Simulation summary

crystal & symmetry & theory & result & experiment \\
\hline
Hf$_5$Co$_4$Te$_2$ & I4/mmm & r2SCAN+rVV10 & density 11.13 g/cm³; energy above competing phases 212 meV/atom; cohesive energy 5.67 eV/atom; states at Fermi level 0.57 per eV per atom & - \\
YSc5Ni2 & P21/m & DFT (PBE) & computed band gap 0.00 eV & - \\
Cs$_2$AgH$_3$ & P2$_1$/c & r2SCAN meta-GGA & computed least direct gap 2.56 eV & - \\
ScVO$_4$ & P2/c & HSE06 hybrid DFT & computed band gap 3.39 eV & ScVO4 (I41/amd): optical gap = 3.49 eV (77 K, lowest band of the luminescence excitation spectrum) \\
Zr$_3$AlO & Pm-3m & r2SCAN meta-GGA & volume 17.5 Å³/atom & - \\
Li3Ga2AlO6 & C2/m & r2SCAN meta-GGA & computed band gap 5.41 eV & - \\
Pb$_3$TeO$_4$I$_2$ & Amm2 & r2SCAN meta-GGA & density 7.79 g/cm³; energy above competing phases -13 meV/atom; cohesive energy 3.60 eV/atom & Pb3TeO4I2 (tetragonal): density = 7.73 g/cm³ (powder, X-ray density) \\
Na$_2$BeSnS$_4$ & I-4 & r2SCAN+rVV10 & volume 22.0 Å³/atom & - \\